Calculated properties

We ran MACE-MPA-0 (machine-learned potential) on tetragonal TiHfSr2O6 (#87) and found that its volume per atom is 13.1 Å³/atom. We ran DFT (PBE) on orthorhombic FeErGe (#26) and found that its volume per atom is 18.1 Å³/atom. We ran DFT (LDA) on rhombohedral C (#166) (uniaxial [11-20] strain of -1%) and found that its volume per atom is 8.5 Å³/atom. In experiments on unstrained C (Fd-3m), the volume is 5.67 Å³/atom (293 K, diffraction). When RuCuAl4 (I422) is calculated with SevenNet-l3i5 (machine-learned potential), the volume per atom is 15.6 Å³/atom. We ran DFT (PBEsol) on RbKTiCl6 (F-43m) (+0.5% uniaxial strain along [001]) and found that its volume per atom is 26.2 Å³/atom. When h-MgO (at 16 GPa) is calculated with SevenNet-0 (machine-learned potential), the volume per atom is 10.3 Å³/atom. Experimentally, MgO (Fm-3m) at ambient pressure has a volume of 9.44 Å³/atom (diffraction). We ran MACE-MPA-0 (machine-learned potential) on hexagonal HfLa2N2S2 (#187) and found that its volume per atom is 20.3 Å³/atom. We ran DFT (r2SCAN) on Nb3P (I-42m) (at 5 GPa) and found that its volume per atom is 16.1 Å³/atom.